Q: What does DFT-PBEsol give for rhombohedral As<sub>2</sub>Ga<sub>2</sub>AlSb<sub>5</sub> (No. 160)?
A: The lowest zone-center optical phonon frequency (negative if imaginary) is -25.02 1/cm.

In experiments on unstrained Bi2Te3 (rhombohedral tetradymite, R-3m), the band gap is 0.15 eV (spectroscopy).
Task: estimate the r2SCAN+D3(BJ) result for rhombohedral bismuth telluride (-1.2% uniaxial strain along [1-100]).
Answer: computed VBM–CBM gap 0.73 eV

Task: estimate the rVV10 result for trigonal TiTaCSe<sub>2</sub> (No. 156).
Answer: volume 17.4 Å³/atom

Q: What does r2SCAN+SOC give for triclinic Ag<sub>2</sub>Hg<sub>2</sub>P<sub>2</sub>Se<sub>3</sub>S<sub>5</sub> (No. 1) (remark: doubtful: it includes the strain energy of another functional's geometry)?
A: The enthalpy of formation is -0.26 eV/atom.

Task: estimate the DFT-HSE06 result for orthorhombic K<sub>3</sub>Na<sub>6</sub>As<sub>2</sub>P (No. 71) (+3% biaxial strain in the (010) plane, other dimensions held).
Answer: computed VBM–CBM gap 1.03 eV

Q: What does DFT-r2SCAN give for HfZr3Ge2N2 (P3m1) (on the lattice of HfZr3Sn2N2)?
A: The DOS within ~0.2 eV of E<sub>F</sub> is 0.410 states/eV per atom.

Task: estimate the WC result for monoclinic Li<sub>3</sub>BrICl (No. 9) (+1.5% biaxial strain in the (100) plane).
Answer: computed E<sub>g</sub>^dir 4.287 eV

Q: What does MACE-MPA-0 (machine-learned potential) give for monoclinic Na<sub>2</sub>HfZr<sub>3</sub>N<sub>6</sub> (No. 8)?
A: The enthalpy of formation is -1.39 eV/atom.

Task: estimate the DFT-PBEsol result for Ag2SeS (Cm).
Answer: computed VBM–CBM gap 0.00 eV

Task: estimate the DFT-HSE06 result for tetragonal TiNb<sub>3</sub> (No. 123).
Answer: DOS within ~0.2 eV of E<sub>F</sub> 1.272 states/eV per atom and avg. Fermi velocity v<sub>F</sub> 5.149 10⁵ m/s

Task: estimate the r2SCAN+rVV10 result for trigonal W<sub>3</sub>MoSe<sub>2</sub>Te<sub>6</sub> (No. 156) (+1.2% uniaxial strain along [1-100]).
Answer: volume 24.5 Å³/atom

Q: What does DFT-HSE06 give for monoclinic NaLiCoSnO<sub>4</sub> (No. 10)?
A: The mean interatomic distance between sodium and its 6 nearest neighbouring atoms is 2.323 Å and the mean interatomic distance between lithium and its 6 nearest neighbouring atoms is 2.347 Å.